Calculated properties

According to MACE-MPA-0 (machine-learned potential), Be2Ge [Fm-3m] has a cell volume per atom of 12.7 Å³/atom. When TiS2 (P-3m1) is measured, the volume is 19.14 Å³/atom (diffraction). At the r²SCAN+rVV10 level, TiS$_{2}$ [P-3m1] shows a cell volume per atom of 19.3 Å³/atom. According to rigid-ion Morse (force field), CoZnO2 [P3m1] (-2.4% biaxial strain in the (0001) plane) has a cell volume per atom of 11.6 Å³/atom. Experimentally, unstrained PbO (P4/nmm) has a volume of 19.67 Å³/atom (182 K, diffraction). According to rev-vdW-DF2, PbO [Pmn21] (-0.75% biaxial strain in the (010) plane) has a cell volume per atom of 18.9 Å³/atom. At the EAM (force field) level, Fe2Co3Ni3 [P4mm] (-3% biaxial strain in the (001) plane) shows a cell volume per atom of 10.9 Å³/atom. According to GGA-PBE, ordered MgSe$_{0.25}$Te$_{0.75}$ [Cm] ((001) biaxial strain, ε = +3%) has a cell volume per atom of 33.1 Å³/atom. According to GFN1-xTB (tight binding), ordered Sn$_{0.125}$Si$_{0.875}$ [P3m1] (+1.2% strain applied along the [0001] axis) has a cell volume per atom of 23.2 Å³/atom. At the GGA-PBEsol level, ordered Ru$_{2}$Ge$_{0.5}$Si$_{0.5}$ [P-6m2] shows a cell volume per atom of 13.4 Å³/atom. At the GGA-PBEsol level, HfNbSi$_{2}$O$_{8}$ [I-4] shows a cell volume per atom of 9.5 Å³/atom. According to PET-OMat-S (machine-learned potential), ordered W$_{0.5}$Mo$_{0.5}$N [P-3m1] ((0001) biaxial strain, ε = +2%) has a cell volume per atom of 10.4 Å³/atom. According to r²SCAN, beta-LiAl (under 8 GPa pressure) has a cell volume per atom of 14.0 Å³/atom. Experiment gives ZnS (16-layer polytype, P63mc) a volume of 19.78 Å³/atom (diffraction). According to PET-MAD-S 1.6+D3(BJ) (machine-learned potential), ZnS [P3m1] has a cell volume per atom of 26.6 Å³/atom. At the GGA-PBE level, TiTaVSi$_{6}$ [P2] ((001) biaxial strain, ε = -3%) shows a cell volume per atom of 13.3 Å³/atom. At the EAM (force field) level, Fe$_{4}$Ni [Fmmm] ((001) biaxial strain, ε = -1%) shows a cell volume per atom of 11.5 Å³/atom. As measured, Li2SrNb2O7 (Cmcm) has a volume of 11.74 Å³/atom (diffraction). At the GGA-PBE level, Li2SrNb2O7 [Cmcm] shows a cell volume per atom of 12.0 Å³/atom. At the GGA-PBE level, Ca2PbMnO6 [I4/m] shows a cell volume per atom of 12.7 Å³/atom.